Simulation summary

When ScAgLiAl in F-43m is calculated with r2SCAN, the energy of formation is -0.4 eV per atom.

When Mg3Y2CuAu in P1 is calculated with r2SCAN, the calculated band gap is 0.0 eV.

We ran MACE-MPA-0 (machine-learned potential) on TaIr3 in I4/mmm and found that its energy of formation is -0.6 eV per atom.

When HgSbTe2 in Amm2 is calculated with r2SCAN, the volume is 30 Å³ per atom.

When cubic CsPbCl3 in Pm-3m (-1% biaxial strain in the (001) plane) is calculated with PBEsol (remark: without LO-TO splitting), the top optical phonon is 156 cm⁻¹.

We ran LDA on TaTiNbW4Cr in R-3m (R-3m order with 100% unlike pairs) (remark: doubtful: it includes the strain energy of another functional's geometry) and found that its energy of formation is 0.0 eV per atom.

When C5FeS5 in C2/c (at 4 GPa) is calculated with rVV10 (remark: without LO-TO splitting), the top optical phonon is 1380 cm⁻¹.

We ran SevenNet-0 (machine-learned potential) on Sr2Ag2SeTeF2 in Cmm2 and found that its transverse speed of sound in a polycrystal is 1.639 km/s and its elastic Debye temperature is 195.8 K.

We ran PBEsol on AgHgSI in Pmma (+2.4% biaxial strain in the (001) plane) (remark: doubtful: it relaxed to a cell whose proportions differ from the given one's by over 8%) and found that its mean electron mass is 0.27 electron masses.

When Na2ScCrSe4 in P2/m (spins parallel) is calculated with B1WC, the net moment is 0.4 μB per atom.

We ran SCAN+rVV10 on Mn3Sn in P63/mmc and found that its density of states within about 0.2 eV of the Fermi level is 0.764 states/eV per atom, its spin polarisation near the Fermi level is -3.79 % and its largest spin moment on one atom is 1.907 μB. When it is measured, the ordered moment is 3 μB (for Mn, by neutron diffraction).

When magnesium telluride in F-43m (-3% uniaxial strain along [111]) is calculated with LDA, the onset of strong absorption (10 per μm) is 3.442 eV, the reflectance at 589 nm is 22.14 %, the refractive index at 589 nm is 2.777, the extinction coefficient at 589 nm is 0.002, the refractive index at 193 nm is 1.451 and the extinction coefficient at 193 nm is 2.535.

We ran PBEsol on Ba2AuIn7 in P-4m2 (remark: doubtful) and found that its density of states within about 0.2 eV of the Fermi level is 0.355 states/eV per atom.

When HfZr3Pb2As2 in P3m1 is calculated with SevenNet-0 (machine-learned potential), the bulk modulus is 98 GPa.

We ran PBEsol on tetragonal tungsten(VI) oxide in P4/ncc (+1.5% uniaxial strain along [001], other dimensions held) and found that its mean distance to the nearest neighbour is 1.834 Å, its shortest distance from O to its first shell of neighbours is 1.765 Å and its longest distance from O to its first shell of neighbours is 1.902 Å.

We ran PET-OMAD-S (machine-learned potential) on BaIn6Al2 in P4/mmm and found that its volume is 26 Å³ per atom.